Computed values

[r2SCAN] ZrNbF6 (Fm-3m): crystal density = 3.445 g/cm3, a = 8.315 Å
[LDA (VWN)] W4Rh (I4/m): D(E) averaged from about 0.2 eV below to about 0.2 eV above E_F = 1.049 states/eV per atom
[HSE12] HfRh2Pt (P4/mmm), on the lattice of HfRh2Ni: D(E) averaged from about 0.2 eV below to about 0.2 eV above E_F = 0.328 states/eV per atom, average v_F = 7.510 10⁵ m/s
[PBEsol] BaSi2 (P6/mmm): crystal density = 4.430 g/cm3, ⟨d_NN⟩ = 2.722 Å, a = 4.091 Å, unit-cell edge length c = 5.003 Å, minimum nearest-neighbour distance for Ba = 3.441 Å; vs experiment: a = 4.39, c = 4.83 Å (diffraction); BaSi2 (orthorhombic BaSi2 type, Pnma): density = 3.68 g/cm³
[HSE06] Sr2Ta2O7 (C2/m): calculated band gap = 6.2 eV; vs experiment: Sr2Ta2O7 (Cmcm): band gap = 4.5 eV
[PET-MAD-S 1.6 (machine-learned potential)] CdPbF6 (R-3): ΔE_f = -2.3 eV atom⁻¹
[r2SCAN] LaLu3N2Se2F2 (Cm), -1% biaxial strain in the (010) plane: frequency of the lowest Γ-point optical mode (negative values denote imaginary frequencies) = 66.38 1/cm, mean electronic dielectric constant ε_∞ = 5.630, direction-averaged n(0) = 2.373
[MACE-MPA-0 (machine-learned potential)] MgPt3In2 (P-3m1): stiffness matrix element C11 = 171.0 GPa, stiffness matrix element C12 = 114.0 GPa, stiffness matrix element C13 = 88.32 GPa, stiffness matrix element C33 = 215.6 GPa, stiffness matrix element C44 = 3.79 GPa
[r2SCAN+D4] ordered Ga0.5Al0.5P0.25As0.75 (Fmm2): atomic volume = 22 Å³/atom
[MACE-MPA-0 (machine-learned potential)] ordered Sn0.5Si3.5Ge3C (Imm2): θ_D^el = 319.1 K
[r2SCAN+D3(BJ)-ATM] ordered HfSn0.5Ge0.5O4 (I-4m2): m_h* (harmonic average over directions) = 1.585 m_0, frequency of the highest optical mode at Γ in the computed cell = 896.0 1/cm, mixing enthalpy with respect to I41/amd HfGeO4 and I41/amd HfSnO4 = 11.37 meV atom⁻¹
[r2SCAN] SrPtO3 (Cmcm) (remark: doubtful): m_h* (harmonic average over directions) = 1.915 m_0
[GFN1-xTB (tight binding)] InGa4NAs4 (R3m): atomic volume = 22 Å³/atom
[PET-OMat-S (machine-learned potential)] rutile-type ZrO2 (P42/mnm), at 6 GPa: atomic volume = 13 Å³/atom; vs experiment: ZrO2 (P21/c) at ambient pressure: volume = 11.88 Å³/atom (diffraction)
[CHGNet 0.3.0 (machine-learned potential)] Heusler ScCu2In, +2% biaxial strain in the (001) plane: frequency of the lowest Γ-point optical mode (negative values denote imaginary frequencies) = 48.51 1/cm
[BLYP] Ti3W (Pm-3n): D(E) averaged from about 0.2 eV below to about 0.2 eV above E_F = 2.120 states/eV per atom
[MACE-MPA-0 (machine-learned potential)] AgNaCdSiS4 (I-4): frequency of the lowest Γ-point optical mode (negative values denote imaginary frequencies) = 42.81 1/cm
[SevenNet-l3i5 (machine-learned potential)] Hf2TiMnAl3 (P6mm): ΔE_f = -0.3 eV atom⁻¹
[r2SCAN] Ti2V3Ni (R-3m): crystal density = 6.040 g/cm3, ⟨d_NN⟩ = 2.579 Å, a = 4.857 Å, unit-cell edge length c = 12.40 Å, ⟨d_NN⟩ (Ti site, 16-fold coordination) = 2.921 Å
[r2SCAN] W2CuNi (P4/mmm): ΔE_f = 0.3 eV atom⁻¹
[SevenNet-0+D3(BJ) (machine-learned potential)] ordered Li2Sn0.5Si0.5S3 (Cm): bulk modulus B = 35 GPa
[r2SCAN] AgNiZn2 (P4/mmm), on the lattice of RhNiZn2 (remark: without LO-TO splitting): top zone-centre optical mode = 275 1/cm
[r2SCAN] Pb3S2Se (Cmc21), on the lattice of Hg3S2Se: frequency of the lowest Γ-point optical mode (negative values denote imaginary frequencies) = 17.33 1/cm
[r2SCAN] SiP (I4mm): 300 K lattice-scattering resistivity in the basal plane = 3.345 uOhm cm, phonon-limited electrical resistivity ρ_c at room temperature = 26.76 uOhm cm, total EPC strength λ = 0.310, conduction-electron mean free path at room temperature = 24.06 nm
[PET-OMAD-S (machine-learned potential)] Zr4CN (I-4m2) (remark: without LO-TO splitting): top zone-centre optical mode = 579 1/cm
[r2SCAN+rVV10] SrHfF6 (R-3m): average electron effective mass = 0.79 m_0
[r2SCAN] YNbO4 (P2/c), +1.2% uniaxial strain along [100]: elastic strain energy = 1.340 meV atom⁻¹, applied uniaxial stress (σ > 0 for tension) = 2.950 GPa
[HSE12] MgAgZn2 (I4/mmm): calculated band gap = 0.0 eV
[r2SCAN] TaCr (Pm-3m): D(E) averaged from about 0.2 eV below to about 0.2 eV above E_F = 1.002 states/eV per atom, average v_F = 4.768 10⁵ m/s, G_H = 55.32 GPa, E_Hill = 153.9 GPa, stiffness matrix element C11 = 375.4 GPa, stiffness matrix element C12 = 164.7 GPa
[PBEsol] Ti3Ru2Ga (P4/mmm): frequency of the lowest Γ-point optical mode (negative values denote imaginary frequencies) = 117.3 1/cm
[SCAN0] rock-salt CdS (Fm-3m), +2% biaxial strain in the (001) plane: calculated band gap = 2.0 eV; vs experiment: unstrained CdS (P63mc): band gap = 2.42 eV (bulk)
[HSE06+D3(BJ)] In4Se3S (R3m): atomic volume = 27 Å³/atom